Simulation summary

r²SCAN+SOC run on tetragonal Hf3Ga2 in #127, ε_biax = +1% in the (001) plane finished: theoretical E_g = 0.0 eV
PBEsol+SOC run on orthorhombic Y3ZrAs4 in #65 finished: DOS near E_F (about ±0.2 eV) = 0.249 states/eV per atom
PET-MAD-S 1.6 (machine-learned potential) run on Sn3Sb2Se6 in P-31m finished: average volume per atom = 29 Å³ per atom
r²SCAN+D3(BJ) run on triclinic C12H16Cl2AuN4O2 in #2, ε_biax = -0.8% in the (001) plane finished: E_strained − E_unstrained = 0.058 meV atom⁻¹, avg. in-plane stress (+ = tension) = -0.165 GPa
rVV10 run on C10H8N2S2 in P21/c, at 0.5 GPa finished: average volume per atom = 10 Å³ per atom [lab value: C10H8N2S2 (P21/c) at ambient pressure: volume = 10.94 Å³/atom (153 K, diffraction)]
mBJ run on monoclinic Sr2ZnO2Cl2 in #12 finished: electron effective mass m* = 0.53 m_e
MACE-MPA-0 (machine-learned potential) run on cubic SrAlBr6 in #225 finished: longitudinal wave velocity of the polycrystalline aggregate = 3.028 km/s, polycrystalline transverse sound velocity = 1.436 km/s, elastic Debye temperature θ_D = 136.5 K
GGA-PBEsol run on Co4CN in Fdd2 finished: DOS near E_F (about ±0.4 eV) = 0.922 states/eV per atom
SevenNet-0 (machine-learned potential) run on orthorhombic La3CeCu2O8 in #38, pressurized to 2 GPa finished: average volume per atom = 14 Å³ per atom
PET-OMAD-S (machine-learned potential) run on tetragonal Pd5SnGe in #123 finished: compression modulus = 163 GPa
LDA (VWN) run on tetragonal HfNi2Al5 in #139, (001) biaxial strain, ε_∥ = -4.5%, ε_⊥ = 0 finished: DOS near E_F (about ±0.2 eV) = 0.253 states/eV per atom
HSE run on TiRhPtCu in Pmmm, at 3 GPa finished: average volume per atom = 14 Å³ per atom